{"compound": "Al₉Ir₂", "space_group": "P2₁/c, #14", "system": "(001) surface plane, 8.7 Å thick", "method": "DFT (PBE)", "work function [eV]": 4.4}
{"compound": "BaTe₄Th", "space_group": "C2/m, #12", "system": "(110) surface plane, 11.4 Å thick", "method": "DFT (r2SCAN)", "ionization potential (IP) [eV]": 5.1}
{"compound": "CsNiCl₃ (caesium nickel chloride)", "space_group": "P6₃/mmc, #194", "system": "Cu-for-Ni substitution (Cu(Ni)), 25% Cu substitution", "method": "DFT (r2SCAN)", "lattice parameter a [Å]": 7.213, "unit-cell edge length c [Å]": 5.963, "mean distance between the dopant and its 6 nearest neighbours [Å]": 2.460, "volumetric strain based on volume per atom [%]": 0.674}
{"compound": "Hg6STe5", "space_group": "P3m1", "system": "neutral Te-on-Hg antisite (site 3 of 6), 36-atom cell, from the pure elements", "method": "PET-OMat-S (machine-learned potential)", "formation energy [eV]": 1.2}
{"compound": "HfSi2N4", "space_group": "Cc", "method": "DFT (PBEsol)", "V/N [Å³ per atom]": 11}
{"compound": "CuP₂ (copper diphosphide)", "space_group": "P2₁/c, #14", "observed": "band gap 1.51 eV (optical absorption edge at room temperature)", "method": "DFT (PBEsol)", "calculated bandgap energy [eV]": 0.7}
{"compound": "rhombohedral graphite (carbon)", "system": "ultrathin sheet, 2-layer", "method": "r2SCAN+rVV10", "energy of cleavage [J/m^2]": 0.4}
{"compound": "Si₃N₄ (trisilicon tetranitride)", "system": "(0001)-cut slab, slab thickness of about 7 Å", "method": "DFT (LDA)", "calculated bandgap energy [eV]": 1.8}